DFT results

Calculations on the point defect Ta_Zr (site 1 of 3) in Al2 C3 Zr5 [R-3m] (6.67% Ta doping) with PBE yield a DOS near EF (about ±0.4 eV) of 0.340 states/eV per atom.
Calculations on a (11-20) film of AuAg (about 9 Å thick ({110} on the underlying cubic axes), with Cd for the outermost Ag) with PBE yield a mean nearest-neighbour distance of 2.851 Å, a thickness d from the bottommost to the topmost atom of 7.513 Å and a nearest-neighbour distance from a substitution site to the rest of the slab of 2.908 Å.
Calculations on the (100) surface of θ-Al2Cu [I4/mcm] (12.1 Å film) with PET-OMAD-S (machine-learned potential) yield a surface energy γ of 1.5 J/m2.
With r2SCAN, we obtain for the neutral point defect V_Hf in FeB-type HfSi (32 atoms per supercell) a DOS near EF (about ±0.4 eV) of 0.338 states/eV per atom.
With LDA, we obtain for Ba [Im-3m] a cell volume per atom of 54 Å³ per atom. Experiment gives it a volume of 63.44 Å³/atom (300 K, diffraction).
Calculations on the point defect Si_As (8-fold site) in As3 Cd4 Rb1 [R-3m] (substituted fraction x = 1/12) with PBEsol yield a lattice parameter a of 4.454 Å, a cell parameter along the c axis of 36.60 Å, a mean dopant-site bond length (CN = 8) of 2.788 Å and a change in cell volume per atom of -0.901 %.
Calculations on alpha-Si3N4 [P31c] with PBE (remark: doubtful: it includes the strain energy of another functional's geometry) yield a formation energy of -1.1 eV/atom. Measurements on Si3N4 (P31c) find a formation enthalpy of -828.9 kJ/mol (α).
Calculations on Ga2SeS [Pmn21] with PBEsol yield a calculated Eg (direct) of 1.636 eV.
Calculations on Ag1 Cu3 Pt1 (11-20) [R3m] (d_slab = 4.1 Å) with r2SCAN yield an E_vac − EF of 4.6 eV.
With PBE, we obtain for a (11-20) film of HgCdSe2 (about 9 Å thick) an ionization potential of 5.7 eV.
Calculations on a neutral S interstitial in MgCdS2 [P3m1] (36-atom cell, from the pure elements) with PET-OMAD-S (machine-learned potential) yield a defect formation enthalpy ΔHf of 1.3 eV.
With PBE, we obtain for C1 Ge3 Si4 [P-43m] a DOS near EF (about ±0.4 eV) of 0.096 states/eV per atom, a highest Γ-point phonon frequency of the simulation cell of 547.0 1/cm and an energy relative to the composition-weighted average of SiGe and SiC in their F-43m forms of 268.2 meV/atom.